Simulation summary

At the r2SCAN meta-GGA level, Mg_Ba⁰ in Ba₂Mg₃Al (space group R3̄m) (24-atom supercell) shows an average nearest-neighbor outward relaxation at the defect site of -0.061 Å and a maximum host-atom displacement Δr_max of 0.110 Å.
According to MACE-MPA-0 (machine-learned potential), a neutral N vacancy in InAl2NAs2 (space group I-4m2) (30-atom cell, from the pure elements) (remark: doubtful: it relaxed to a cell whose proportions differ from the given one's by over 8%) has a formation energy E_f of 2.56 eV.
At the SCAN0 level, V_S⁰ (site 4 of 4) in AgS₂ (space group Cc) (36-atom supercell) shows a theoretical maximum bandgap in the neighbourhood of the Fermi energy of 2.981 eV and a theoretical E_gap (HOMO-LUMO) of 2.981 eV.
At the PET-MAD-S 1.6+D3(BJ) (machine-learned potential) level, gamma-H₄NBr (space group P4/nmm) shows an average volume per atom of 10.9 Å3/atom. Measurements on it find a volume of 11.70 Å³/atom (diffraction).
According to r²SCAN+SOC, Bi_Nb (site 2 of 2) in Ca₂Nb₃O₈ (space group C2/m) (site fraction 1/6) (remark: doubtful: the average over energy may be far from the value at the Fermi level itself, and can even change the other way) has a DOS within ~0.4 eV of E_F of 0.232 states/eV per atom.
At the r²SCAN+SOC level, the (11-20) surface of Nb3MoAl2C2 (space group P3m1) (6.1 Å film) shows a DOS within ~0.2 eV of E_F of 0.612 states/eV per atom.
According to r²SCAN+SOC, Li_Pd (site 1 of 3) in La₄Pd₃Ag (space group Pmm2) (site fraction 1/12) has a DOS within ~0.4 eV of E_F of 0.817 states/eV per atom.
At the HISS level, YAsS(010) surface (space group Pnma) (film 3.8 angstroms in thickness) shows a valence band maximum below the vacuum level of 5.90 eV.
According to DFT (PBEsol), Co₂Cu₃Al₂(112̄0) surface (space group R3m) (film 6.5 angstroms in thickness) (remark: doubtful) has a spin polarization near the Fermi level of -46.96 %.
According to HSE06 hybrid DFT, Hg(0001) surface (space group P6₃/mmc) (film 13.3 angstroms in thickness) (remark: doubtful) has a vacuum work function of 4.42 eV. Experiment gives Hg (solid, R-3m) a work function of 4.46 eV (polycrystal, 173 K, photoemission).
According to r2SCAN meta-GGA, the (11-20) surface of RbLiGeF6 (space group P312) (10.4 Å film) has an average nearest-neighbor distance ⟨d_NN⟩ of 1.874 Å, a geometric slab thickness excluding atomic radii of 10.20 Å and a minimum nearest-neighbour distance of 1.681 Å.
At the DFT (PBEsol) level, BaCa₂Br₆(112̄0) surface (space group P3̄1m) (film 14.7 angstroms in thickness) shows a surface energy per unit area of 0.25 J/m^2.
According to r2SCAN meta-GGA, Pb_Ca⁰ in CaPbTi₂O₆ (space group P4mm) (40-atom supercell) (remark: doubtful: the result may have an error that comes from the set-up or the analysis) has an average nearest-neighbor outward relaxation at the defect site of 0.002 Å.
At the DFT (PBEsol) level, Ba₂RhNi₂ (space group R3̄m) shows an E_form of -0.12 eV per atom.
According to DFT (PBEsol), Mn2Pt9Pd (space group P4/mmm) has a DOS within ~0.4 eV of E_F of 1.070 states/eV per atom, a spin polarization near the Fermi level of 22.63 % and a maximum local spin moment of 3.730 Bohr magnetons.
According to r2SCAN meta-GGA, Na substituting for Bi in rhombohedral BiAlO3 (space group R3c) (1 in 8) has a substitution energy of 1.62 eV.
At the HSE06 hybrid DFT level, Hg₂ZnS₃(010) surface (space group Cmc2₁) (film 3.5 angstroms in thickness) shows a surface energy per unit area of 0.17 J/m^2.
According to HISS, the (11-20) surface of CoCu6Al (space group R-3m) (8.0 Å film) has a vacuum work function of 4.77 eV.
At the r2SCAN meta-GGA level, I_S in InS (space group Pnnm) (site fraction 1/16) shows a theoretical maximum bandgap in the neighbourhood of the Fermi energy of 1.231 eV and a theoretical E_gap (HOMO-LUMO) of 0.000 eV. Measurements on undoped InS (Pnnm) find a band gap of 1.9 eV (single crystal, 300 K, optical measurements).
According to r²SCAN+SOC, Hg substituting for Cd in BeCd2O3 (space group Cmc21) (1 in 16) (remark: doubtful: it includes the strain energy of another functional's geometry) has a substitution energy of 1.89 eV.
At the DFT (PBEsol) level, As_N (site 1 of 2) in Ba₂CN₂BrI (space group Cm) (site fraction 1/8) shows a unit-cell edge length a of 10.39 Å, a b of 4.794 Å, a c-axis lattice parameter of 8.214 Å, a mean nearest-neighbor distance d_NN of the dopant site of 1.782 Å and a volume change per atom of 4.881 %.
At the r²SCAN+SOC level, MgPb₂SSe₂(100) surface (space group Imm2) (film 10.2 angstroms in thickness) (remark: doubtful: it includes the strain energy of another functional's geometry) shows a surface energy per unit area of 0.58 J/m^2.
According to DFT (PBEsol), a neutral O vacancy (site 3 of 4) in MgV3O4F4 (space group Pm) (24-atom cell) has a reflectance R at λ = 589 nm of 15.31 %, an optical constant n at 589 nm of 1.653, a k at 589 nm of 0.877, an optical constant n at 193 nm of 1.986 and a k at 193 nm of 0.757.
At the r2SCAN meta-GGA level, Ta₄W₃Mo₄ (space group C2/m) shows an E_form of -0.10 eV per atom.